First-principles data

crystal, space group, case, experimental value, method, remark, result
MoSiN2, P3m1, on the lattice of MoAlN2, -, DFT-LDA, -, average DOS within approximately ±0.2 eV of the Fermi level 0.174 states/eV per atom; average band velocity magnitude at EF 1.317 10⁵ m/s
quaternary Heusler MnCoNiSn, F-43m, "+1% biaxial strain in the (001) plane, other dimensions held", -, HSE06 hybrid DFT, -, calculated band gap 0.00 eV
ordered Ga0.4Al0.6P0.2Sb0.8, #160, applied [0001]–[11-20] shear of +4.5%, -, optB86b-vdW, doubtful: the gap is so narrow that the bands may be crossed or inverted, calculated band gap 0.04 eV
ordered NaIn0.5Al0.5Se2, #82, -, -, r2SCAN meta-GGA, -, harmonic mean of the directional hole effective masses 0.639 m_0
Sn4CdTe5, I4/m, -, -, HISS, -, calculated band gap 0.00 eV
ordered PtZr0.5Ti0.5S2Se2, #12, -, -, HISS, -, calculated minimum direct band gap 1.335 eV
Hf4PtZn, #123, -, -, DFT (PBEsol), -, electron-phonon resistivity at 300 K 39.7 μΩ-cm
ScAsO4, #13, -, -, r2SCAN meta-GGA, -, formation energy -2.39 eV/atom
RbY2TlSe4, #187, -, -, r2SCAN meta-GGA, without LO-TO splitting, top zone-centre optical mode 230 cm^-1
HfTi2NbN4, Pmm2, -, -, r2SCAN meta-GGA, -, electron-phonon resistivity at 300 K 45.3 μΩ-cm
Zn6HfO8, #225, -, -, r2SCAN meta-GGA, -, harmonic mean of the directional hole effective masses 0.870 m_0
PdGe2, #58, -, -, HSE12s, -, calculated band gap 0.00 eV
TaSn3S4Se4, #156, -, -, DFT-LDA, doubtful: it includes the strain energy of another functional's geometry, formation energy -0.57 eV/atom
LaYO3, #156, -1.5% equibiaxial strain in (0001), -, PET-OMat-S (machine-learned potential), -, V/N 15.0 Å3/atom
ordered SnSe0.5S1.5, #166, -, -, B1WC, -, calculated band gap 1.63 eV
ScCuO2, #113, -, -, DFT (PBEsol), -, formation energy -2.20 eV/atom
LaMn2Si2, #139, -, "ordered moment = 2.4 μB (for Mn, 2 K, neutron diffraction)", PBEsol+SOC, -, average DOS within approximately ±0.2 eV of the Fermi level 0.604 states/eV per atom; max. atomic spin moment ms 1.807 μ_B; largest magnitude of the atomic orbital moment μL 0.031 μ_B
ordered CdBeS1.5Se0.5, #160, uniaxial [1-100] strain of -1%, -, DFT (PBEsol), -, energy difference ΔE with respect to the unstrained lattice 0.441 meV atom⁻¹; uniaxial normal stress (compression negative) -0.709 GPa
ScAlRh2, #225, -, -, r2SCAN meta-GGA, -, ρ_calc 7.803 g/cm³; mean NN distance 2.677 Å; a-axis lattice constant 6.183 Å; average Al-site bond length (8 nearest neighbors) 2.677 Å
InSbS3, #12, -1% equibiaxial strain in (100), -, HSE06+D3(BJ), without LO-TO splitting, top zone-centre optical mode 340 cm^-1
ScAg2Ga2, #139, -, -, DFT (PBEsol), -, lowest Γ-point phonon frequency excluding acoustic modes (imaginary reported as negative) 88.63 cm^-1
ZnSnSb2, #122, -, -, optPBE-vdW, -, lowest Γ-point phonon frequency excluding acoustic modes (imaginary reported as negative) 39.87 cm^-1
ScZrZn6, #187, -, -, r2SCAN meta-GGA, -, average DOS within approximately ±0.2 eV of the Fermi level 0.372 states/eV per atom
InGaAl2P4, P-4m2, -, -, r2SCAN meta-GGA, without LO-TO splitting, top zone-centre optical mode 462 cm^-1